First-principles data

Crystal & Symmetry & Case & Functional & Remark & Result & expt. \\
\hline
VWC2 & No. 187 & - & DFT-PBEsol & - & volume per atom 11 Å³/atom & - \\
HfMoSe4 & No. 10 & - & PBE+D3(BJ) & - & E_f -0.8 eV per atom & - \\
h-BN & P63/mmc & -2.4% uniaxial strain along [11-20] & rev-vdW-DF2 & - & volume per atom 9 Å³/atom & unstrained BN (P63/mmc): volume 9.04 Å³/atom (diffraction) \\
Li2AsCl & No. 187 & under 8 GPa & DFT-PBEsol & - & calculated bandgap 0.0 eV & - \\
TiTaGe2Si2 & No. 22 & - & DFT (LDA) & - & N(E) within ~0.2 eV of EF 0.273 states/eV per atom & - \\
NaGaP2S7 & No. 5 & - & DFT-PBE & - & hole effective mass mh* harmonically averaged over directions 2.431 m0 & - \\
MgCdZn2O4 & No. 156 & - & GW (G0W0@PBEsol) & - & calculated Eg (direct) 1.262 eV & - \\
carborundum & No. 51 & - & DFT-PBE & - & volume per atom 11 Å³/atom & SiC (R3m): volume 10.36 Å³/atom (diffraction) \\
ZrV2 & Fd-3m & on the lattice of ZrFe2 & DFT-PBEsol & without LO-TO splitting & highest-frequency Γ mode without LO–TO splitting 366 cm⁻¹ & - \\
LiNbP2 & No. 166 & - & DFT-PBEsol & - & ρ 4.130 g/cm³; mean nearest-neighbour (NN) spacing 2.534 Å; lattice constant a 3.350 Å; cell parameter along the c axis 20.08 Å; ⟨dNN⟩ (Li site, 12-fold coordination) 2.978 Å & - \\
ScSbSe2Te & - & nanosheet, +1% in-plane biaxial strain & HSEsol & - & calculated Eg (direct) 1.701 eV & - \\
MgHgIn4S8 & No. 216 & +3% (110) biaxial strain & DFT-r2SCAN & - & hole effective mass mh* harmonically averaged over directions 0.985 m0; strain-induced change in total energy 15.77 meV atom⁻¹; average in-plane stress (tensile positive) 3.568 GPa & - \\